hexagonal NaGeSi2As3 (space group P63/m, hexagonal) | r2SCAN+rVV10 | rigidity modulus 8 GPa | modulus of elasticity 22 GPa
Cd4ZnO5 (space group I4/m) | HSE06 | calculated Eg (direct) 2.44 eV | calculated band gap in the presence of spin-orbit coupling 1.09 eV [lab value: Cd0.8Zn0.2O (alloy, Fm-3m): optical gap = 2.52 eV (film, Optical gap)]
IrNbMoO6 (space group P42nm) | r2SCAN+rVV10 | volume 11.1 A^3/atom
tetragonal Pd3As (space group I-4, tetragonal) | HSE06 | volume 15.2 A^3/atom
orthorhombic Pb4Ti2Ta2O13 (space group C2221, orthorhombic) | HSE06 | volume 13.6 A^3/atom
trigonal Ti4Co7Ge (space group P-3m1, trigonal) | r2SCAN | net magnetic moment μ 0.00 μB per atom
Hf2CI2 (space group P21/m), (001) surface | r2SCAN+rVV10 | surface formation energy 0.13 J/m^2
orthorhombic RbKLiAlAs2(100) (space group Pbcm, orthorhombic) | r2SCAN+rVV10 | ionization potential (semilocal DFT) 1.65 eV | electron affinity (semilocal DFT) -0.59 eV
triclinic Ca2Ti5O9 (space group P-1, triclinic) | r2SCAN+U | D_calc 4.37 g/cc | energy above the lowest-energy combination of other phases 22 meV atom⁻¹
La2Pd2S (space group P-3m1), neutral S vacancy, S-rich | r2SCAN | ΔEf 4.78 eV
MgBe2Se3 (space group Imm2) | derived from a search for surface states (r2SCAN+rVV10) (remark: may differ on a face or cut of like energy) | surface band gap as a percentage of the bulk gap at the semi-local level 96 %
CoCr3Cl12 (space group P2) | r2SCAN+U+rVV10 | formation energy per atom -1.25 eV per atom